According to PBEsol, the (001) surface of AuCd-type MoPt (film thickness 14.7 Å) has a calculated bandgap of 0.00 eV.
According to PBEsol, galena (PbS) (space group Fm3̄m) has a calculated bandgap of 0.21 eV. Experiment gives it a band gap of 0.41 eV (direct).
At the revPBE level, NaLiAsPN₄ (space group I4̄) shows a calculated bandgap of 4.10 eV.
According to LDA, a 2D form of Hf₂ZrSe₆ (space group C2/m) (1L) has a calculated bandgap of 0.43 eV.
At the PBE level, the (100) surface of tetragonal BaNi₂As₂ (space group I4/mmm) (film thickness 12.2 Å) shows a calculated bandgap of 0.00 eV. Experiment gives bulk BaNi2As2 (I4/mmm) a band gap of 0 eV (metallic, no gap).
At the r2SCAN level, ordered Sn₀.₅Ge₀.₅O₂ (space group I4̄m2) shows a calculated bandgap of 1.57 eV.
According to PBE0@PBE, ordered Si₂.₅Ge₀.₅N₄ (space group I4̄) has a calculated bandgap of 5.89 eV.
According to WC, Sc4In2GaAlN8 (space group Cm) has a calculated bandgap of 0.97 eV.
According to HSE06@PBE, the (001) surface of sanmartinite (ZnWO₄) (film thickness 5.0 Å) has a calculated bandgap of 5.81 eV.
According to HSE06, the (001) surface of orthorhombic perovskite ScAlO₃ (film thickness 9.9 Å) has a calculated bandgap of 5.14 eV.
According to PBEsol, Mg₈S₆SeTe (space group Cm) has a calculated bandgap of 1.76 eV.
At the HSE06 level, the (100) surface of SnSi₂ (space group C2/m) (hydrogen-terminated film, 12.3 Å thick) shows a calculated bandgap of 1.23 eV.
At the HSE06@PBE level, the (110) surface of zinc-blende SiC (hydrogen-terminated film, 7.7 Å thick) shows a calculated bandgap of 3.04 eV. In the lab, bulk SiC (3C, F-43m) shows a band gap of 2.4 eV (300 K).
According to LDA, the (110) surface of Na₂CdSi (space group F4̄3m) (film thickness 12.3 Å) has a calculated bandgap of 0.00 eV.
At the HSE06@PBE level, a 2D form of ordered W₀.₅Mo₀.₅S₂ (space group Pmma) (1L) shows a calculated bandgap of 2.35 eV. Experimentally, W0.5Mo0.5S2 (alloy, P63/mmc) has a band gap of 2.2 eV (1 layer, 300 K, scanning tunnelling spectroscopy).
According to HSE06@PBE, BeSnP2 (space group I-42d) has a calculated bandgap of 1.52 eV.
According to GLLB-SC, a 2D form of GeSiO₃ (space group R3̄) (2L) has a calculated bandgap of 5.27 eV.
According to PBEsol, the (010) surface of Zr₂CSi (space group Pmc2₁) (film thickness 15.1 Å) has a calculated bandgap of 0.00 eV.
At the HSE06+D3(BJ) level, BiVO4 (space group P4/nbm) shows a calculated bandgap of 2.31 eV.
According to vdW-DF-C09, the (100) surface of BaNi₂P₂ (space group I4/mmm) (film thickness 5.9 Å) has a calculated bandgap of 0.00 eV. Experimentally, bulk BaNi2P2 (122 type, I4/mmm) has a band gap of 0 eV (a metal, no gap).
According to HSEsol, Ba₂SrHf₃O₉ (space group Cmmm) has a calculated bandgap of 5.08 eV.
According to RPBE, the (11-20) surface of Mg2HgZnTe4 (space group R3m) (6.9 Å film) has a calculated bandgap of 1.91 eV.
At the HSE06@PBE level, the (110) surface of zinc-blende BN (film thickness 19.1 Å) shows a calculated bandgap of 4.01 eV. In experiments on bulk BN (cubic, F-43m), the band gap is 6.5 eV.
According to r²SCAN+rVV10, BaMgSi (space group P4/nmm) has a calculated bandgap of 0.00 eV.
According to GLLB-SC, the (010) surface of Na₂CdCl₄ (space group Pbam) (film thickness 17.7 Å) has a calculated bandgap of 6.75 eV.
According to HSE06@PBE, the (111) surface of Mg₂OsH₆ (space group Fm3̄m) (film thickness 7.6 Å) has a calculated bandgap of 4.45 eV.
At the HSE06@PBE level, the (100) surface of Cd2ZnSSe2 (space group I-4m2) (10.5 Å film) shows a calculated bandgap of 2.25 eV.
According to PBEsol, a (111) film of Pd (about 11 Å thick, with Co for the outermost Pd) has a calculated bandgap of 0.00 eV.
At the PBEsol level, InGaAl₃As₅ (space group Cm) shows a calculated bandgap of 0.90 eV.
According to rev-vdW-DF2, Ir2P (space group Fm-3m) has a calculated bandgap of 0.00 eV.
At the PBE+U+D3(BJ) level, Mg₃Zn₂HgO₆ (space group C2) shows a calculated bandgap of 1.17 eV.
According to HSE06@PBE, the (110) surface of NaCl-type LiI (film thickness 8.5 Å) has a calculated bandgap of 4.67 eV. Experiment gives bulk LiI (rock salt, Fm-3m) a band gap of 6.1 eV (mostly low-temperature values).